ordered Cd0.5Mg0.375Zn0.125Te [I-4m2]
functional: DFT-PBE
volume per atom: 35.4 Å3/atom

GeIn2Na2S6 [Cc], -1.6% uniaxial deformation along [001]
functional: PET-MAD-S 1.6 (machine-learned potential)
volume per atom: 25.5 Å3/atom
measured: unstrained GeIn2Na2S6 (Cc): volume 25.07 Å³/atom (293 K, diffraction)

LiTe2O6 [Fd-3m]
functional: DFT-r2SCAN
volume per atom: 15.4 Å3/atom

BrCo2P [P-6m2], (0001) biaxial strain, ε = -1%
functional: DFT-r2SCAN
volume per atom: 14.0 Å3/atom